rhombohedral TiSiC2 (R3m); SevenNet-0 (machine-learned potential); softest optical mode frequency at q = 0 (negative if unstable): 163.9 cm^-1
rock-salt cadmium(II) telluride; WC; DOS near E_F (about ±0.2 eV): 0.413 states/eV per atom; mean carrier speed at the Fermi energy: 5.681 10⁵ m/s; modulus of rigidity (Hill average): 25.35 GPa; aggregate Young's modulus Y (VRH): 67.50 GPa; stiffness matrix element C11: 130.7 GPa; stiffness matrix element C12: 34.58 GPa [experimental value: CdTe (F-43m): shear modulus 13.9 GPa (polycrystal), Young's modulus 38 GPa (polycrystal, 298 K)]
rhombohedral Mo3Sb2 (R-3m); PBE; E_form: 0.1 eV per atom
orthorhombic InAgAsCl (I212121), biaxially strained by -1% in the (001) plane; SevenNet-0+D3(BJ) (machine-learned potential) (remark: doubtful: it relaxed to a cell whose proportions differ from the given one's by over 8%); energy difference ΔE with respect to the unstrained lattice: 0.799 meV per atom; mean in-plane stress σ_∥ (positive = tensile): -0.436 GPa
tetragonal Sn2SrO3 (P4/nmm); rev-vdW-DF2; ρ: 4.828 g/cm^3; average distance from each atom to its closest neighbor: 2.264 Å; cell length a: 3.968 Å; lattice parameter c: 16.30 Å; ⟨d⟩ from the Sr site to its 4 NNs: 2.332 Å
trigonal TiWSe2Te2 (P3m1); PBE+D3(BJ); DOS near E_F (about ±0.2 eV): 0.384 states/eV per atom
Y2CdSe4 (P3m1); LDA; V/N: 32 Å³ per atom
trigonal In3PAs2 (P3m1), P3m1 ordered phase, 17% dissimilar pairs; PBEsol; V/N: 27 Å³ per atom
orthorhombic diphosphorus pentaselenide (P2Se5) (Fdd2); PBEsol; maximum first-shell bond length around selenium: 2.355 Å
tetragonal germanium(IV) selenide (GeSe2) (I-42d), +4.5% strain applied along the [001] axis; PBE; calculated minimum direct band gap: 1.597 eV [experimental value: unstrained GeSe2 (P21/c): band gap 2.5 eV (crystalline)]
monoclinic lanthanum pyrosilicate (La2Si2O7) (P21/m); r²SCAN+D3(BJ); hole conductivity effective mass (directional harmonic mean): 1.815 m0
trigonal Ti2ZrHfS8 (P3m1), biaxially strained by +3% in the (0001) plane; PBE+D3(BJ); cell length a: 3.608 Å; lattice parameter c: 22.17 Å; ρ: 4.131 g/cm^3; average distance from each atom to its closest neighbor: 2.507 Å; minimum distance from S to its nearest neighbors: 2.467 Å; maximum first-shell bond length around sulfur: 2.550 Å
hexagonal W2TaN3 (P-6m2), biaxially strained by -1% in the (0001) plane; PBEsol; DOS near E_F (about ±0.2 eV): 0.415 states/eV per atom
W3NbS8, 2D form, -2.4% uniaxial strain along the shortest lattice vector; GFN1-xTB (tight binding); calculated band gap E_g: 0.0 eV
tetragonal SnTiPb2O6 (I4mm), biaxially strained by +1.5% in the (001) plane; PBE; calculated band gap E_g: 2.2 eV
B2NAs (P-6m2); rev-vdW-DF2 (remark: doubtful: the cell is unstable against strain in DFT); stiffness matrix element C11: 222.7 GPa; stiffness matrix element C12: 372.2 GPa; stiffness matrix element C13: 2.03 GPa; stiffness matrix element C33: 31.30 GPa; stiffness matrix element C44: 9.63 GPa
orthorhombic ordered TaAs0.5P0.5 (Imm2); PET-MAD-S 1.6 (machine-learned potential); V/N: 17 Å³ per atom
tetragonal zirconium(IV) oxide (ZrO2) (P42/nmc); PBEsol; E − E_fluorite: -21.98 meV per atom
monoclinic yttrium orthoniobate (YNbO4) (P2/c), biaxially strained by +0.75% in the (010) plane; PBE; V/N: 13 Å³ per atom [experimental value: unstrained YNbO4 (C2/c): volume 12.22 Å³/atom (diffraction)]
tetragonal Bi2NiCoCa (I-4m2); PBEsol; ρ: 8.743 g/cm^3; average distance from each atom to its closest neighbor: 2.731 Å; cell length a: 4.402 Å; lattice parameter c: 11.29 Å; ⟨d⟩ from the Bi site to its 4 NNs: 2.545 Å
monoclinic ordered PdGe0.25Si0.75 (P21/m); PBE; DOS near E_F (about ±0.4 eV): 0.268 states/eV per atom
cubic Ti2MgO4 (Fd-3m); r²SCAN (remark: doubtful); V/N: 11 Å³ per atom
BiSbSeTe2 (Cm), +3% biaxial strain in the (001) plane; PBE+D3; calculated minimum direct band gap: 0.171 eV
Sc3In2Ga3 (P-6m2); r²SCAN (remark: doubtful: it includes the strain energy of another functional's geometry); E_form: -0.3 eV per atom